Calculated properties

[r2SCAN] CoSc5Nb6O24 (P-1, no. 2): computed energy gap = 1.32 eV
[HSE06] BiSbO3(SeO4) (P-3): computed energy gap = 3.88 eV
[HSE06] SrAl2C2 (Fddd, no. 70): computed energy gap = 1.64 eV
[r2SCAN] K5V2O6(O2)3 (P1, no. 1): computed energy gap = 0.59 eV
[HSE06] SrPb2NdGaTi3O12 (P1, no. 1) (remark: 4f levels left out): computed energy gap = 3.11 eV
[an optimally tuned hybrid with spin-orbit coupling] Na2BiSbSe4 (P2/m, no. 10): computed energy gap = 1.11 eV
[HSE06] TlGaO2(OH)2 (Cm, no. 8): computed energy gap = 2.69 eV
[HSE06 with spin-orbit coupling] CuGaTeSe (Cc): computed energy gap = 1.20 eV [experiment: CuGaTeSe (I-42d): band gap 1.5 eV (film, optical transmittance and reflectance)]
[DD-r2SCANH with spin-orbit coupling] Al2W3N6 (P63/mcm): computed energy gap = 0.90 eV
[r2SCAN] Ba4RhPt3Si3Sb (R3, no. 146): computed energy gap = 0.00 eV
[HSE06] ZnB6N6 (P-62m): computed energy gap = 1.33 eV
[r2SCAN] LiScSe2 (R-3m): computed energy gap = 1.48 eV